With DFT-r2SCAN, we obtain for Ba6Ga10Al2O23(O2) in C2, #5 a ΔHf of -2.51 eV/atom.
Calculations on Sc2CO in P-6m2, #187 with DFT-r2SCAN yield an atomic volume of 14.1 A^3/atom.
With DFT-r2SCAN, we obtain for Sr5Pb3F in I4/mcm, #140 a magnetic moment per atom of 0.10 μ_B/atom.
Calculations on NiTe in R3m with DFT-r2SCAN yield a shear modulus of 47 GPa and an elastic modulus of 120 GPa.
With r2SCAN+D4, we obtain for the (100) face of GeSe2 in P21/c, #14 an E_surf of 0.11 J/m².
With PBEsol, at the ground state's structure, we obtain for NaLiCaI4 in P4122 an estimated energy separation from the Ce³⁺ 5d state to the conduction band minimum of 2.00 eV.
With DFT-r2SCAN, we obtain for TiSi15C16 in P3m1, #156 a bulk elastic modulus of 222 GPa.
With r2SCAN+U, we obtain for Cu2VO3 in Pccm, #49 a calculated band gap of 0.47 eV.
Calculations on Hf4Fe4Ge7 in I4/mmm with DFT-r2SCAN yield a ΔHf of -0.43 eV/atom.
Calculations on Mg25SnSe27 in I4mm, #107 with r2SCAN+rVV10 yield a ΔHf of -1.40 eV/atom.
Calculations on beta-CuAlO2 with DFT-HSE06 yield a calculated smallest valence-to-conduction band separation at the same k-point of 2.15 eV.
With r2SCAN+rVV10, we obtain for KRh4In5 in P4/nmm an atomic volume of 22.6 A^3/atom.
Calculations on the (203) face of MnFe6Co in P4/mmm, #123 with DFT-r2SCAN yield an E_surf of 2.52 J/m².
With DFT-r2SCAN, we obtain for Sc3Mo4N8 in P63/mmc, #194 an atomic volume of 10.7 A^3/atom.
With DFT-r2SCAN, we obtain for Y4N2Po3 in C2/m, #12 an atomic volume of 27.1 A^3/atom.
With DFT-HSE06, we obtain for Na7O3(OH) in R3m, #160 a calculated smallest valence-to-conduction band separation at the same k-point of 3.17 eV.
Calculations on Mn2TiO6 in P42/mnm, #136 with r2SCAN+U yield a maximum local moment m_max of 2.53 μ_B, a volume magnetization μ0M of 0.00 T and a min(E_non-FM) − EFM of -14 meV per magnetic atom.
With r2SCAN+rVV10, we obtain for ScGeSe in P4/nmm, #129 a ΔHf of -1.21 eV/atom.
With DFT-r2SCAN, we obtain for apatite-type Sr5(AsO4)3Cl an atomic volume of 15.7 A^3/atom. Experiment gives it a volume of 15.61 Å³/atom (298 K, diffraction).
Calculations on Ra3Pb6Te2Se7 in P-31m with r2SCAN+rVV10 yield a bulk elastic modulus of 46 GPa.
With DFT-r2SCAN, we obtain for PaAl2 in P6/mmm, #191 a maximum local moment m_max of 0.44 μ_B, a volume magnetization μ0M of 0.00 T, an absolute spin polarisation at the Fermi level of 0.00 % and a min(E_non-FM) − EFM of -4 meV per magnetic atom.
Calculations on LiAl6Sb6Br in Pmn21 with r2SCAN+rVV10 yield an atomic volume of 28.7 A^3/atom.
Calculations on TaWCuAl3 in P63mc with DFT-r2SCAN yield a magnetic moment per atom of 0.00 μ_B/atom.
With DFT-r2SCAN, we obtain for the (100) face of MoFeGe in F-43m, #216 (nonmagnetic calculation) an E_surf of 3.05 J/m².